DFT results

| formula | symmetry | functional | remark | enthalpy of formation [eV per atom] | expt. |
|---|---|---|---|---|---|
| Ba3CrAsSb2 | No. 64 | GGA-PBE | - | -0.79 | - |
| Ti2Ga | No. 194 | PET-MAD-S 1.6 (machine-learned potential) | - | -0.47 | formation enthalpy = -117 kJ/mol (give or take 0.015, by high-temperature direct synthesis calorimetry) |
| Pb4CGe3 | No. 38 | TPSS | doubtful: it includes the strain energy of another functional's geometry | 0.70 | - |
| PtAu | P-6m2 | MACE-MPA-0 (machine-learned potential) | - | 0.06 | - |
| CoPt2Ni2Si4 | No. 156 | MACE-MPA-0 (machine-learned potential) | - | -0.35 | - |
| MoWO5 | No. 38 | GGA-PBEsol | - | -2.09 | - |
| WAs2 (tungsten diarsenide) | No. 139 | r2SCAN+rVV10 | doubtful: it includes the strain energy of another functional's geometry | 0.27 | - |
| CoNiAl2 | No. 123 | LAK | doubtful: it includes the strain energy of another functional's geometry | -0.54 | - |